compound, space group, system, measured, theory, remark, formation energy [eV per atom]
Ba3HfTi2O9, P4/mmm, -, -, DFT (r2SCAN), -, -3.5
monoclinic Sn6In2AgAu, C2, -, -, DFT (PBEsol), -, -0.1
tetragonal Zn2Co4Rb2O7, P42/mnm, -, -, PBE+U, -, -1.4
tetragonal CuGe2, I4/mcm, starting from the I4/mcm structure, -, PET-OMat-S (machine-learned potential), -, 0.1
hexagonal NbHfN2, P-6m2, -, -, SevenNet-0 (machine-learned potential), -, -1.4
rutile RuO2, -, -, formation enthalpy = -305 kJ/mol, revPBE, doubtful: it includes the strain energy of another functional's geometry, -0.8
hexagonal PtPd4Ge, P-6m2, -, -, DFT (r2SCAN), -, -0.2
tetragonal InCaRbP2, P-4m2, -, -, DFT (PBE), -, -0.6
rhombohedral Cd2PCl, R3m, -, -, DFT (PBEsol), -, -0.4
orthorhombic TaAlO4, Pnc2, -, -, SevenNet-0 (machine-learned potential), -, -2.9
orthorhombic Al2LiNaS4, C2221, -, -, DFT (PBEsol), -, -1.2
orthorhombic Ga9Co3Sm2, Cmcm, -, -, DFT (PBE), -, -0.5
HfTi3Si4, Pm, -, -, PET-MAD-S 1.6 (machine-learned potential), -, -0.8
AuBiTe2, R3m, -, -, DFT (PBEsol), -, 0.0
trigonal BiZnHgI, P3m1, -, -, PBE+D3(BJ), -, -0.1
tetragonal Cr2ZnO4, I41/amd, -, "Cr2ZnO4 (Fd-3m): formation enthalpy = -1550 kJ/mol (298 K, thermochemical tables)", DFT (PBEsol), -, -1.9
triclinic GaInSc2O6, P1, "P1 ordering, 50% unlike pairs", -, SevenNet-0 (machine-learned potential), -, -2.6
AuZn3, Pm-3m, -, AuZn3 (Pm-3n): formation enthalpy = -93.8 kJ/mol (298 K), PET-OMAD-S (machine-learned potential), -, -0.2
orthorhombic Ru3Mn, Pmmm, -, -, DFT (PBE), -, 0.1
SrZnSeTe, R3m, -, -, DFT (PBEsol), -, -1.0
hexagonal SiC, P-6m2, -, SiC (phase not stated): formation enthalpy = -15 kcal/mol (298 K), PBE+D4, -, 1.0
orthorhombic HgNb, Pmma, -, -, TPSS, doubtful: it includes the strain energy of another functional's geometry, 0.2
MgHgHF3, Cmcm, -, -, optB88-vdW, -, -2.3
MgGeN2, R3m, -, -, AM05, -, -0.5